First-principles data

## Ruddlesden-Popper Ba₂O₄Zr, +3% axial strain along [001] at fixed cross-section
GGA-PBEsol results
lowest photon energy hν with α ≥ 10 μm⁻¹: 4.102 eV
power reflection coefficient at 589 nm: 14.95 %
RI at 589 nm: 2.261
k (589 nm): 0.000
RI at 193 nm: 2.136
k (193 nm): 1.053

## C18H10O4 (space group P-1)
rVV10 results
remark: doubtful
effective mass of electrons: 1.51 m_e

## Sc2VAsO8 (space group Amm2)
GGA-PBEsol results
50th-percentile optical transition energy: 6.992 eV

## HfS₈W₂ (space group P3̄m1, #164)
HSE06+D3(BJ) results
effective mass of electrons: 0.68 m_e

## CLiMn₃ (space group Pm3̄m, #221)
GGA-PBEsol results
formation energy: 0.13 eV per atom

## Nb₈V (space group I4/mmm, #139)
GGA-PBEsol results
lattice parameter a: 9.725 Å
c-axis lattice parameter: 3.235 Å
crystallographic density D_x: 8.621 g/cc
avg. NN distance r_NN: 2.770 Å

## Pb₄SSe₂Te (space group Imma, #74), Imma ordered phase, 46% dissimilar pairs
HSE06 results
energy relative to the P2/m ordering: -0.015 meV per atom

## Cu₂MoTe₄ (space group I4̄2m, #121)
rev-vdW-DF2 results
single-crystal elastic constant C33: 35.97 GPa
single-crystal elastic constant C44: 13.58 GPa
ν_H: 0.230

## Ba₃O₉Sc₄ (space group R3̄, #148), -2% biaxial strain parallel to (0001)
r²SCAN results
average volume per atom: 14.1 Å3/atom

## gallium fluoride (space group R3̄c, #167)
GGA-PBEsol results
effective mass of electrons: 0.50 m_e

## As₂Hf₂PdRu (space group I4̄2d, #122)
HSE06 results
calculated E_g (direct): 0.935 eV

## CsCN (space group R3m)
r²SCAN results
effective mass of electrons: 0.71 m_e

## AsErNi (space group F4̄3m, #216)
PBEsol+DMFT results
largest lasting magnetic moment of any d shell in the paramagnetic regime: 0.000 Bohr magnetons
max. instantaneous d moment: 0.958 Bohr magnetons

## Ni₇PtSi₈ (space group Cm, #8)
r²SCAN results
crystallographic density D_x: 6.992 g/cc
avg. NN distance r_NN: 2.282 Å
lattice parameter a: 11.31 Å
lattice parameter b: 6.689 Å
c-axis lattice parameter: 5.213 Å
β angle of the conventional unit cell: 90.11 °

## Ba₃Bi₄Cu₂Mg₂ (space group P3̄m1, #164)
SCAN results
calculated band gap E_g: 0.00 eV

## Ti5Mo4 (space group P-3m1)
HSE06 results
average volume per atom: 16.0 Å3/atom

## BaMg₃O₆Sr₂ (space group C2, #5)
GGA-PBEsol results
formation energy: -2.65 eV per atom

## Mo₃N₈Ta₅ (space group Amm2, #38)
GGA-PBEsol results
remark: without LO-TO splitting
ω_max(Γ): 658 cm-1

## rhombohedral LAO, [0001]–[112̄0] shear strain: +4.5%
SCAN results
lowest photon energy hν with α ≥ 10 μm⁻¹: 5.481 eV
power reflection coefficient at 589 nm: 12.71 %
RI at 589 nm: 2.108
k (589 nm): 0.000
RI at 193 nm: 2.602
k (193 nm): 0.893
measured: unstrained LaAlO3 (R-3c): refractive index 2 (at 1240 nm, spectroscopic ellipsometry)

## C₁₇H₂₂B₁₀ (space group P1̄, #2), 1.5 GPa
r2SCAN+D3(BJ) results
average volume per atom: 8.2 Å3/atom
measured: C17H22B10 (P-1) at ambient pressure: volume 9.63 Å³/atom (293 K, diffraction)

## C₈H₁₂ (space group C2/c, #15)
rVV10 results
average volume per atom: 7.9 Å3/atom
measured: volume 8.51 Å³/atom (103 K, diffraction)

## As₃B₃In₂Sb₂ (space group Imm2, #44)
SG4 results
remark: doubtful: it includes the strain energy of another functional's geometry
formation energy: 0.31 eV per atom

## C₇H₁₂Cl₆N₆O₆ (space group C2, #5), 2 GPa
r2SCAN+D3(BJ) results
lattice parameter a: 16.40 Å
lattice parameter b: 8.408 Å
c-axis lattice parameter: 5.770 Å
crystallographic density D_x: 2.054 g/cc
avg. NN distance r_NN: 1.235 Å
minimum first-shell distance around C: 1.236 Å
measured: C7H12Cl6N6O6 (C2): a = 17.865, b = 8.465, c = 6.117 Å (single crystal, 295 K, single-crystal X-ray diffraction, on the paper's own axes)

## NbS₄Se₂Sn₂ (space group C2/m, #12)
r2SCAN+D3(BJ) results
N(E) within ~0.2 eV of E_F: 0.230 states/eV per atom

## CrMoN₄W₂ (space group P6̄2m, #189)
BEEF-vdW results
remark: doubtful: it includes the strain energy of another functional's geometry
energy relative to the P6̄m2 ordering: -16.68 meV per atom

## MoSe2 (space group P-6m2), at 2 GPa
LDA results
effective mass of electrons: 0.49 m_e
measured: MoSe2 (P63/mmc): electron mass 0.8 m_e (monolayer)

## AsGa₃Te₃ (space group R3m, #160)
HSEsol results
calculated band gap E_g: 0.00 eV

## Hg2Zn3S5 (space group R3m), -2% uniaxial strain along [1-100]
Stillinger-Weber (force field) results
average volume per atom: 21.7 Å3/atom

## As₂MoP₂W (space group Cm, #8), +1.5% biaxial strain parallel to (010)
BLYP results
N(E) within ~0.2 eV of E_F: 0.175 states/eV per atom

## CoPTe (space group P2₁3, #198)
HSE06 results
calculated E_g (direct): 1.389 eV
hole effective mass (harmonic mean over directions): 0.265 m_e

## NaCl-type mercury selenide, initial structure: rock salt
r²SCAN results
lattice parameter a: 5.738 Å
crystallographic density D_x: 9.831 g/cc
avg. NN distance r_NN: 2.869 Å
minimum distance from Hg to any other atom: 2.869 Å
measured: HgSe (cubic, F-43m): density 8.26 g/cm³

## ordered HfS₀.₅Te₁.₅ (space group C2/m, #12), +1% biaxial strain parallel to (100)
r2SCAN+D3(BJ) results
lattice parameter a: 17.52 Å
lattice parameter b: 3.920 Å
c-axis lattice parameter: 13.52 Å
crystallographic density D_x: 6.987 g/cc
avg. NN distance r_NN: 2.698 Å
minimum first-shell distance around Hf: 2.529 Å